Al$_{2}$CaS$_{4}$ in #66; r2SCAN+D3(BJ)-ATM; CBM effective mass 0.77 m0
ω-Nb in P6/mmm; DFT (LDA); V/N 18 Å³ per atom; vs lab value: Nb (Im-3m): volume = 17.98 Å³/atom (diffraction)
hafnon (HfO$_{4}$Si), under biaxial strain of +2% in the (001) plane; DFT (r2SCAN); V/N 11 Å³ per atom; vs lab value: unstrained HfO4Si (I41/amd): volume = 10.73 Å³/atom (diffraction)
AgNiSn$_{8}$ in #21; DFT (PBEsol); DOS near E$_{F}$ (about ±0.2 eV) 0.409 states/eV per atom; arithmetic mean of the Voigt and Reuss shear moduli 22.58 GPa; Young's modulus (Voigt–Reuss–Hill average) 60.42 GPa; isotropic Poisson ratio (VRH) 0.338; v$_{L}$ (polycrystal) 3.428 km s⁻¹; polycrystalline transverse sound velocity 1.695 km s⁻¹
Mo$_{2}$Ta in #67; PET-OMat-S (machine-learned potential); V/N 17 Å³ per atom
BaNiSn$_{3}$ in #107; DFT (r2SCAN) (remark: without LO-TO splitting); maximum zone-center phonon frequency (no LO-TO splitting) 191 1/cm
I$_{4}$KPbTl in #8; BLYP; heat of formation -1.0 eV/atom
CoNb$_{10}$Rh in #12; DFT (LDA); DOS near E$_{F}$ (about ±0.4 eV) 0.956 states/eV per atom